Calculated properties

Experiment gives CoSb3 (Im-3) a volume of 23.05 Å³/atom (diffraction).
Task: estimate the r2SCAN0 result for CoSb3 (Im-3).
Answer: atomic volume 22.7 A^3/atom

Q: What does revTPSS give for Rb3Ta2AsS11 (Cc)?
A: The formation enthalpy is -0.89 eV per atom.

Q: What does r2SCAN0 give for tolbachite (CuCl2) (C2/m)?
A: The calculated minimum direct energy gap is 4.35 eV.

Task: estimate the r2SCANh result for orthorhombic BaBr2 (Pnma) (on the r2SCAN+rVV10 structure).
Answer: calculated minimum direct energy gap 5.37 eV

Q: What does PBE0 give for Na2Mg(CO3)2 (R-3)?
A: The formation enthalpy is -1.96 eV per atom.

Task: estimate the optB86b-vdW result for Ti2Ga (P63/mmc).
Answer: magnetic moment per atom 0.00 μB/atom

Task: estimate the HSE06 result for Cs2AgBiCl6 double perovskite (Fm-3m).
Answer: calculated minimum direct energy gap 3.92 eV

In experiments on MgTi2O5 (Cmcm), the bulk modulus is 165 GPa (karrooite (pseudobrookite type), ordered cations, K' fixed at 4, high-pressure X-ray diffraction).
Q: What does optB88-vdW give for karrooite (MgTi2O5) (Cmcm)?
A: The incompressibility is 167 GPa.

Measurements on ZrSiO4 (I41/amd) find a formation enthalpy of -2033.4 kJ/mol (zircon).
Task: estimate the vdW-DF-cx result for zircon-type ZrSiO4.
Answer: formation enthalpy -3.26 eV per atom

Q: What does BLYP give for BaMn2P2 (I4/mmm)?
A: The formation enthalpy is -0.80 eV per atom.

In experiments on Mg3Al2Si3O12 (Ia-3d), the band gap is 8.7 eV (pyrope, 300 K, normal-incidence specular reflectance).
Q: What does G0W0 from r2SCAN give for pyrope (Mg3Al2Si3O12) (single point on the r2SCAN geometry)?
A: The calculated minimum direct energy gap is 8.70 eV.

Q: What does HSE06, Reuss's bound, as under hydrostatic pressure give for Li2B4O7 (I41cd)?
A: The incompressibility is 38 GPa.

Q: What does r2SCAN give for K3GdF6 (P21/c) (remark: the highest of several in any direction; with HSE06's ε∞)?
A: The LO(Γ) frequency is 441 cm^-1.

In the lab, YSi2 (P6/mmm) shows a = 3.85, c = 4.14 Å (AlB2 type).
Task: estimate the PBE result for YSi2 (P6/mmm).
Answer: lattice parameter a 4.103 Å and unit-cell edge length c 3.955 Å

Task: estimate the r2SCANh result for cubic TiBr4.
Answer: calculated band gap Eg 3.82 eV

In experiments on Fe3C (Pnma), a = 5.084, b = 6.751, c = 4.516 Å (240 K, diffraction, on the paper's own axes).
Q: What does PBE give for cementite (Fe3C) (Pnma)?
A: The lattice parameter a is 5.021 Å, the unit-cell edge length b is 6.726 Å and the unit-cell edge length c is 4.479 Å.

Q: What does r2SCAN+rVV10, corrected for spin-orbit coupling give for SnGeS3 (P21/c)?
A: The formation enthalpy is -0.45 eV per atom.

As measured, KH (Fm-3m) has a = 5.71 Å (powder, 300 K).
Task: estimate the SCAN result for NaCl-type KH.
Answer: lattice parameter a 5.626 Å

When LuVO4 (I41/amd) is measured, the highest zone-centre phonon is 900 cm⁻¹ (single crystal, polarized micro-Raman spectroscopy).
Task: estimate the LDA result for zircon LuVO4 (remark: without LO-TO splitting).
Answer: maximum zone-center phonon frequency (no LO-TO splitting) 929 cm^-1

Experiment gives FeCr2S4 (Fd-3m) a Debye temperature of 250 K (cubic spinel, Moessbauer Debye temperature, Moessbauer spectroscopy).
Q: What does AM05 give for spinel FeCr2S4 (Fd-3m)?
A: The sound velocity, longitudinal is 5.64 km s⁻¹, the transverse sound velocity is 3.04 km s⁻¹ and the TD is 399 K.

Q: What does LDA give for C14 HfMn2 (P63/mmc)?
A: The m_spin(Hf) is 0.00 Bohr magnetons and the m_spin(Mn) is 0.00 Bohr magnetons.

Measurements on CoCO3 (R-3c) find a formation enthalpy of -713 kJ/mol (298 K).
Q: What does revPBE give for CoCO3 (R-3c)?
A: The formation enthalpy is -0.97 eV per atom.

Task: estimate the revPBE+D3 result for EuCdGeS4 (Ama2).
Answer: formation enthalpy -1.05 eV per atom

Experimentally, PbTe (Fm-3m) has a band gap of 0.19 eV (rock salt, 4 K, earlier experiment).
Task: estimate the LAK result for rock-salt PbTe (Fm-3m).
Answer: calculated band gap Eg 1.37 eV

Task: estimate the SCAN result for smithsonite (ZnCO3).
Answer: rigidity modulus μ of the isotropic aggregate 59.3 GPa, E_iso 156 GPa, isotropic Poisson ratio ν 0.312, elastic stiffness coefficient c11 267 GPa, elastic stiffness coefficient c12 118 GPa and elastic stiffness coefficient c13 85.9 GPa

Experimentally, V3Ge (Pm-3n) has a bulk modulus of 176.7 GPa (A15, 4 K, adiabatic).
Q: What does revTPSS give for A15 V3Ge (Pm-3n)?
A: The incompressibility is 203 GPa.

Task: estimate the revTPSS result for CeOs4P12 (Im-3).
Answer: m_spin(Ce) 0.00 Bohr magnetons

When BaIrO3 (3C) is measured, the Debye temperature is 335 K (calorimetric, low-temperature specific heat).
Q: What does AM05 give for BaIrO3 (Pm-3m)?
A: The sound velocity, longitudinal is 5.28 km s⁻¹, the transverse sound velocity is 2.68 km s⁻¹ and the TD is 381 K.

Experiment gives AuIn2 (Fm-3m) a formation enthalpy of -18 kcal/mol (298.15 K).
Task: estimate the PBE+D3 result for fluorite-type AuIn2.
Answer: formation enthalpy -0.20 eV per atom

As measured, Ge (Fd-3m) has a zone-centre TO phonon of 302.6 cm⁻¹ and a zone-centre LO phonon of 298 cm⁻¹ (diamond, 290 K).
Q: What does PET-OMat, harmonic, on a structure that the potential relaxed and DFT didn't give for diamond-cubic Ge?
A: The TO phonon wavenumber at the Brillouin zone centre is 277 cm^-1 and the LO(Γ) frequency is 277 cm^-1.

Q: What does AM05 give for Ca2N (R-3m)?
A: The elastic stiffness coefficient c33 is 56.6 GPa, the elastic stiffness coefficient c44 is 3.5 GPa and the elastic stiffness coefficient c66 is 37.5 GPa.

Measurements on NH6AsO4 (I-42d) find a = 7.699, c = 7.729 Å (tetragonal KDP type, 298 K).
Task: estimate the RPBE result for NH6AsO4 (I-42d).
Answer: lattice parameter a 7.591 Å and unit-cell edge length c 8.890 Å